DFT results

| Crystal | Space group | experimental value | Method | Compression modulus [GPa] |
|---|---|---|---|---|
| Co2Cu | P-3m1 | - | GGA-PBEsol | 199 |
| cubic CsHgCl3 | Pm-3m | - | RPBE | 35 |
| Ge5Si3C2 | Cm | - | PET-MAD-S 1.6 (machine-learned potential) | 106 |
| InAlGa2O6 | R3 | - | GGA-PBE | 187 |
| YLuScAlO6 | R3 | - | GGA-PBEsol | 171 |
| TiVSi4 | F222 | - | SevenNet-0 (machine-learned potential) | 168 |
| Li6VPO8 | Pm | - | PET-OMat-S (machine-learned potential) | 66 |
| CrMoN2 | P6_3/mmc | - | SevenNet-0 (machine-learned potential) | 312 |
| rocksalt zinc(II) oxide | - | bulk modulus = 202.5 GPa (powder, 300 K, high-pressure X-ray diffraction) | GGA-PBE | 166 |
| Sn2GeSe6 | R-3 | - | PET-OMAD-S+D3(BJ) (machine-learned potential) | 50 |
| CsRbPt3S4 | Fmm2 | - | GGA-PBE | 18 |
| In6P3SbAs2 | P31m | - | PET-OMAD-S+D3(BJ) (machine-learned potential) | 61 |
| OsRu3P8 | C2/m | - | GGA-PBEsol | 213 |
| perovskite barium tin oxide | - | bulk modulus = 145.8 GPa (polycrystal, 95% dense, ultrasonic pulse-echo) | GGA-PBEsol | 150 |
| GaBAl2N2P2 | Pm | - | PET-OMAD-S (machine-learned potential) | 138 |
| CrReO4 | P-43m | - | GGA-PBEsol | 96 |
| Te5Se | P2 | - | GGA-PBE | 19 |
| TiMoWNiGe8 | Pm | - | PET-OMat-S (machine-learned potential) | 111 |
| Ga2Al2AsSb3 | Pm | - | PET-MAD-S 1.6+D3(BJ) (machine-learned potential) | 57 |
| Ti8CN3 | Cmmm | - | GGA-PBEsol | 213 |
| Ga3Al2P4As | R3m | - | SevenNet-l3i5 (machine-learned potential) | 75 |
| YAlIn2 | P4/mmm | - | PET-MAD-S 1.6 (machine-learned potential) | 61 |
| Sc2TaNbN4 | P-6m2 | - | PET-OMat-S (machine-learned potential) | 254 |
| CuAg3I4 | P-43m | - | MACE-MPA-0 (machine-learned potential) | 29 |
| SiGeC14 | Imm2 | - | GFN1-xTB (tight binding) | 380 |
| Mg2ZnHgSeTe3 | Aem2 | - | MACE-MPA-0 (machine-learned potential) | 38 |
| Ni2Cu5 | C2/m | - | MACE-MPA-0 (machine-learned potential) | 143 |
| Al2CS | R3m | - | GGA-PBE | 88 |
| Al8As7Sb | C2 | - | SevenNet-l3i5 (machine-learned potential) | 62 |
| Mg2CdHgTe4 | Cm | - | PET-OMat-S (machine-learned potential) | 35 |
| FeCoPd | I4mm | - | EAM (force field) | 165 |
| Ga4AlAs5 | R3m | - | GGA-PBE | 62 |